First-principles data

Compound; Space group; experimental value; Method; Atomic volume [Å3/atom]
Lu4TiO4Se4; C2/m; -; PBE; 18.1
Au2ZnSnS4; I-4; -; vdW-DF-cx; 22.6
ScInN2; Amm2; -; r2SCAN; 12.1
pyrite-type FeTe2; Pa-3; FeTe2 (Pnnm): volume = 21.44 Å³/atom (diffraction); MACE-MPA-0 (machine-learned potential); 20.3